According to r2SCAN+D3(BJ)-ATM, Li2AgAuS2 (space group C2/m) has a cell volume per atom of 18.6 Å³/atom. According to r2SCAN+D3(BJ)-ATM, Mg3Cd2ZnSe6 (space group P3m1) has a cell volume per atom of 26.2 Å³/atom. According to PET-OMat-S (machine-learned potential), Ba6Se3TeS2 (space group C2/m) (-2% isotropic strain within the (001) plane) has a cell volume per atom of 36.3 Å³/atom. According to LDA, SiO2 (space group C2221) (at 2 GPa) has a cell volume per atom of 13.3 Å³/atom. Experimentally, SiO2 (C2221) at ambient pressure has a volume of 15.08 Å³/atom (diffraction). At the mBEEF level, ordered Ba0.75Ca0.25S (space group Cmmm) shows a cell volume per atom of 31.0 Å³/atom. At the PBEsol level, PbAlLa2 (space group Amm2) shows a cell volume per atom of 30.4 Å³/atom. According to r2SCAN, D019 InTi3 has a cell volume per atom of 18.0 Å³/atom. According to r2SCAN, Ba2Lu2Ag2SeS5 (space group Cm) has a cell volume per atom of 24.6 Å³/atom. According to r2SCAN, CoZn2MnSe4 (space group P-42m) (+0.75% [001] uniaxial strain) has a cell volume per atom of 23.3 Å³/atom. According to GFN1-xTB (tight binding), ordered In0.2Ga0.4Al0.4As (space group I-4m2) (+1.5% [110] uniaxial strain) has a cell volume per atom of 23.5 Å³/atom. According to PBEsol, In2LaGe2 (space group P-3m1) has a cell volume per atom of 25.3 Å³/atom. According to rMS-RPBEl, ordered Mg0.5Cd0.25Zn0.25O (space group P-4m2) has a cell volume per atom of 13.3 Å³/atom. At the PET-OMAD-S (machine-learned potential) level, Au5Ag (space group Cmmm) (-0.5% uniaxial strain along [010]) shows a cell volume per atom of 16.9 Å³/atom. At the HSE06 level, ordered Cd0.2Zn0.8Se0.8Te0.2 (space group Imm2) (at 0.5 GPa) shows a cell volume per atom of 25.1 Å³/atom. According to MACE-MPA-0 (machine-learned potential), Sn2CN4 (space group Aea2) (-1.2% [001] uniaxial strain) has a cell volume per atom of 19.6 Å³/atom. According to PBEsol, palmierite-type Nb2Ba3O8 has a cell volume per atom of 17.0 Å³/atom. Experiment gives it a volume of 17.29 Å³/atom (diffraction). At the LDA level, Na2AgAuSe2 (space group P-6m2) shows a cell volume per atom of 21.3 Å³/atom. At the PBEsol level, NbPd2 (space group C2/m) shows a cell volume per atom of 15.2 Å³/atom. At the PET-OMAD-S (machine-learned potential) level, Si2CSn (space group Fmm2) shows a cell volume per atom of 18.5 Å³/atom. At the r2SCAN level, Ba2PtAu (space group Amm2) shows a cell volume per atom of 31.5 Å³/atom. At the PBEsol level, RbLuS2 (space group P63/mmc) shows a cell volume per atom of 25.2 Å³/atom. As measured, RbLuS2 (R-3m) has a volume of 26.25 Å³/atom (293 K, diffraction). According to MACE-MPA-0 (machine-learned potential), Ag2Au3Ni3 (space group Fmm2) has a cell volume per atom of 15.4 Å³/atom. At the PBEsol level, Al5Zn3Sr2 (space group P-4m2) shows a cell volume per atom of 20.5 Å³/atom. According to BLYP, Sn2Cu2Sr (space group C2/m) (+2% [001] uniaxial strain) has a cell volume per atom of 24.8 Å³/atom.